Simulation summary

Formula & Space group & System & Theory & Result & experiment \\
\hline
ZrNbAlC & P-6m2 & - & r2SCAN & a-axis lattice constant 3.195 Å; length of lattice vector c 14.30 Å & - \\
InPt$_{4}$Sr & F$\bar{4}$3m & Tl replacing In, 1 in 4 & r2SCAN & a-axis lattice constant 7.704 Å; average distance from the dopant site to its 16 nearest neighbors 3.248 Å; ΔV$_{atom}$/V$_{atom}$ 0.443 % & - \\
Y3Fe4Si4 & I-42m & - & r2SCAN & a-axis lattice constant 7.077 Å; length of lattice vector c 7.076 Å & - \\
ZnKRbGe & Amm2 & Ba replacing K, 1 in 8 & r2SCAN & a-axis lattice constant 6.070 Å; length of lattice vector b 10.69 Å; length of lattice vector c 8.044 Å; average distance from the dopant site to its 15 nearest neighbors 3.893 Å; ΔV$_{atom}$/V$_{atom}$ -1.034 % & - \\
ordered In$_{0.5}$Ga$_{0.5}$N & Cc & - & r2SCAN & a-axis lattice constant 6.763 Å; length of lattice vector b 11.63 Å; length of lattice vector c 5.429 Å & - \\
CoNiSi & Pnma & Mg substituting for Si, 1 in 8 & PBEsol & a-axis lattice constant 4.897 Å; length of lattice vector b 3.680 Å; length of lattice vector c 7.056 Å; average distance from the dopant site to its 10 nearest neighbors 2.484 Å; ΔV$_{atom}$/V$_{atom}$ 1.461 % & - \\
magnesium boron nitride & P4/mmm & Re replacing Mg (4-fold site), 1 in 24 & r2SCAN & a-axis lattice constant 3.067 Å; length of lattice vector c 7.977 Å; ΔV$_{atom}$/V$_{atom}$ 0.536 % & - \\
VFeP$_{2}$O$_{8}$F$_{2}$ & P$\bar{1}$ & - & r2SCAN & a-axis lattice constant 4.972 Å; length of lattice vector b 5.124 Å; length of lattice vector c 7.230 Å & - \\
Cs2KIrF6 & Fm-3m & - & r2SCAN & a-axis lattice constant 9.100 Å & - \\
Sn$_{2}$GeTe$_{4}$ & C2/m & - & PBEsol & a-axis lattice constant 15.85 Å; length of lattice vector b 4.118 Å; length of lattice vector c 7.255 Å; ρ 6.457 g cm⁻³; mean nearest-neighbour distance 2.937 Å; lattice parameter β (conventional cell) 117.0 degrees & - \\
Al$_{4}$AgNiCo$_{2}$ & C2/m & - & r2SCAN & a-axis lattice constant 6.016 Å; length of lattice vector b 11.99 Å; length of lattice vector c 2.787 Å & - \\
Cd$_{2}$MgS$_{3}$ & P3m1 & - & r2SCAN & a-axis lattice constant 4.118 Å; length of lattice vector c 20.02 Å & - \\
InAuZr & P6$_{3}$/mmc & - & r2SCAN & a-axis lattice constant 4.816 Å; length of lattice vector c 6.107 Å; ρ 10.91 g cm⁻³; mean nearest-neighbour distance 2.872 Å; shortest nearest-neighbor distance 2.781 Å & - \\
CdMn2Br6 & - & sheet & PBEsol & a-axis lattice constant 6.678 Å; z$_{max}$ − z$_{min}$ of the atomic positions 3.033 Å & - \\
Li5NBr2 & Immm & Te substituting for Br, 1 in 8 & r2SCAN & a-axis lattice constant 3.945 Å; length of lattice vector b 6.003 Å; length of lattice vector c 11.70 Å; average distance from the dopant site to its 6 nearest neighbors 2.777 Å; ΔV$_{atom}$/V$_{atom}$ 0.892 % & - \\
Hf$_{2}$PbBaO$_{6}$ & Imm2 & F replacing O (site 1 of 3), 1 in 18 & PBEsol & a-axis lattice constant 5.858 Å; length of lattice vector b 8.328 Å; length of lattice vector c 5.857 Å; average distance from the dopant site to its 2 nearest neighbors 2.183 Å; ΔV$_{atom}$/V$_{atom}$ 0.071 % & - \\
epsilon-tetramanganese nitride & - & - & r2SCAN & a-axis lattice constant 3.986 Å & a = 3.857 Å (perovskite) \\
Rb2UO4 & I4/mmm & - & HSE06 & a-axis lattice constant 4.359 Å; length of lattice vector c 13.97 Å; ρ 5.916 g cm⁻³; mean nearest-neighbour distance 2.282 Å; shortest nearest-neighbor distance 1.907 Å & a = 4.345, c = 13.85 Å (tetragonal) \\
Fe$_{3}$Zr$_{2}$Ge & P6$_{3}$/mmc & - & r2SCAN & a-axis lattice constant 5.014 Å; length of lattice vector c 8.307 Å & a = 5.02, c = 8.169 Å (MgZn2 type) \\
Mg2VO4 & Fd-3m & Ga substituting for V, 1 in 4 & PBEsol & a-axis lattice constant 8.326 Å; average distance from the dopant site to its 4 nearest neighbors 1.877 Å; ΔV$_{atom}$/V$_{atom}$ -0.043 % & - \\
ordered In$_{0.5}$Ga$_{0.5}$Ag$_{3}$ & P4/mmm & - & r2SCAN & a-axis lattice constant 5.880 Å; length of lattice vector c 4.092 Å; ρ 9.762 g cm⁻³; mean nearest-neighbour distance 2.894 Å; mean bond length at the Ga site for 12-fold coordination 2.902 Å & - \\
ordered Hf$_{0.5}$Ti$_{0.5}$Ga & P4/mmm & Mo replacing Hf, 1 in 8 & r2SCAN & a-axis lattice constant 4.060 Å; length of lattice vector c 4.020 Å; average distance from the dopant site to its 12 nearest neighbors 2.803 Å; ΔV$_{atom}$/V$_{atom}$ -1.346 % & - \\
B-vanadium(V) oxide & - & - & r2SCAN & a-axis lattice constant 11.85 Å; length of lattice vector b 4.647 Å; length of lattice vector c 5.343 Å; lattice parameter β (conventional cell) 103.8 degrees & a = 11.964, b = 4.699, c = 5.325 Å (powder, on the paper's own axes) \\
HgAgSBr & Pmma & Au replacing Hg (site 1 of 2), 12.5% Au & r2SCAN & a-axis lattice constant 10.70 Å; length of lattice vector b 4.488 Å; length of lattice vector c 8.929 Å; average distance from the dopant site to its 2 nearest neighbors 2.301 Å; ΔV$_{atom}$/V$_{atom}$ -1.389 % & - \\